Computed values

* triclinic LiC2HO2 (P-1), +3% uniaxial strain along [100]: r2SCAN (remark: without LO-TO splitting) highest phonon wavenumber at q = 0 (without LO–TO splitting) 3179 cm^-1
* orthorhombic LiMg2Hf3Ir6 (Immm): PET-OMat-S (machine-learned potential) (remark: without LO-TO splitting) highest phonon wavenumber at q = 0 (without LO–TO splitting) 392 cm^-1
* rhombohedral Hg5S4Se (R3m): PBEsol (remark: without LO-TO splitting) highest phonon wavenumber at q = 0 (without LO–TO splitting) 279 cm^-1
* trigonal ScGaN2 (P3m1), -3% uniaxial strain along [1-100]: PET-MAD-S 1.6 (machine-learned potential) (remark: without LO-TO splitting) highest phonon wavenumber at q = 0 (without LO–TO splitting) 654 cm^-1
* trigonal BaCaZn2Si2 (P-3m1): HSE06 (remark: without LO-TO splitting) highest phonon wavenumber at q = 0 (without LO–TO splitting) 294 cm^-1
* Cd5SSe2Te2 (R3m): PBEsol (remark: without LO-TO splitting) highest phonon wavenumber at q = 0 (without LO–TO splitting) 204 cm^-1
* Cs2AuAlH6 (Cm), on the lattice of Cs2AuGaH6: r2SCAN (remark: without LO-TO splitting) highest phonon wavenumber at q = 0 (without LO–TO splitting) 2086 cm^-1
* monoclinic Pd4AuSn (C2/m), +0.75% uniaxial strain along [001]: PBEsol (remark: without LO-TO splitting) highest phonon wavenumber at q = 0 (without LO–TO splitting) 204 cm^-1
* kotulskite (palladium monotelluride) (P6_3/mmc), +1% biaxial strain in the (0001) plane: rev-vdW-DF2 (remark: without LO-TO splitting) highest phonon wavenumber at q = 0 (without LO–TO splitting) 171 cm^-1
* orthorhombic scandium tantalate (Pnc2): MACE-MPA-0+D3(BJ) (machine-learned potential) (remark: without LO-TO splitting) highest phonon wavenumber at q = 0 (without LO–TO splitting) 840 cm^-1
* Cu2O (Pn-3m): r2SCAN (remark: without LO-TO splitting) highest phonon wavenumber at q = 0 (without LO–TO splitting) 646 cm^-1; vs experimental value: highest zone-centre phonon 605 cm⁻¹ (cuprite, single crystal, infrared reflectance with Kramers-Kronig transformation)
* tetragonal CuSnP2 (I-42d): HSE06 (remark: without LO-TO splitting) highest phonon wavenumber at q = 0 (without LO–TO splitting) 324 cm^-1
* trigonal InSiS3 (P-31m), +1% biaxial strain in the (0001) plane, other dimensions held: LDA (remark: without LO-TO splitting) highest phonon wavenumber at q = 0 (without LO–TO splitting) 571 cm^-1
* tetragonal tungsten trioxide (P4/nmm), +1.5% shear strain between [001] and [110]: HSE06 (remark: without LO-TO splitting) highest phonon wavenumber at q = 0 (without LO–TO splitting) 1078 cm^-1
* tetragonal La2Ga2AlAs5 (I-4m2), on the lattice of In2Ga2AlAs5: r2SCAN (remark: without LO-TO splitting) highest phonon wavenumber at q = 0 (without LO–TO splitting) 361 cm^-1
* tetragonal CaIn2Se4 (I422): LDA (remark: without LO-TO splitting) highest phonon wavenumber at q = 0 (without LO–TO splitting) 249 cm^-1